[PBEsol] Ga5AlN6 [Cm], P substituting for N (site 3 of 6), 1 in 18: theoretical widest gap near the Fermi level = 1.673 eV, theoretical gap between filled and empty levels = 1.673 eV
[PBEsol] cubic BaSnO3, Zr_Sn, sublattice concentration 1/7: theoretical widest gap near the Fermi level = 1.652 eV, theoretical gap between filled and empty levels = 1.652 eV; vs experiment: undoped BaSnO3 (perovskite, Pm-3m): band gap 3.1 eV
[r²SCAN+rVV10] Y2Ni2Ge (100) [Immm], 6.1 Å thick film (remark: doubtful: it includes the strain energy of another functional's geometry): surface energy = 1.65 J/m2
[SevenNet-l3i5 (machine-learned potential)] beta-CuCl: formation energy = -0.42 eV/atom; vs experiment: CuCl (F-43m): formation enthalpy -134 kJ/mol (298.15 K)
[PET-OMat-S (machine-learned potential)] wurtzite GaN [P63mc], neutral Li interstitial, under +2% of biaxial strain in the (0001) plane, 36-atom cell, Ga-rich: formation energy = 0.86 eV
[PW91] Pd (111), 6.8 Å thick film: density of states within about 0.2 eV of the Fermi level = 2.527 states/eV per atom
[AM05] Nb5VSn2 [P-4m2]: volume = 17.8 Å³/atom
[PBE] InSb: bulk modulus = 37 GPa; vs experiment: bulk modulus 47.3 GPa
[PBEsol] Mg3ZnO4 [Cmmm], Sb_Mg (site 1 of 2), 8.33% antimony-substituted, -1% equibiaxial strain in (001) ∥ cubic {110}: lattice constant a = 5.911 Å, lattice constant b = 8.366 Å, lattice constant c = 3.141 Å, mean distance from the doped site to its 6 nearest neighbours = 2.296 Å, change in volume per atom = 4.385 %
[PBEsol] Cu3Al2, (001) film, about 8 Å thick ({210} on the underlying cubic axes), with Zn for the outermost Al: density of states within about 0.2 eV of the Fermi level = 0.365 states/eV per atom
[rev-vdW-DF2] CrOBr [Pmmn], free-standing 2D crystal, 2L: net magnetic moment = 1.00 μB/atom
[PET-OMat-S (machine-learned potential)] In4GaAs5 [Imm2]: volume = 28.4 Å³/atom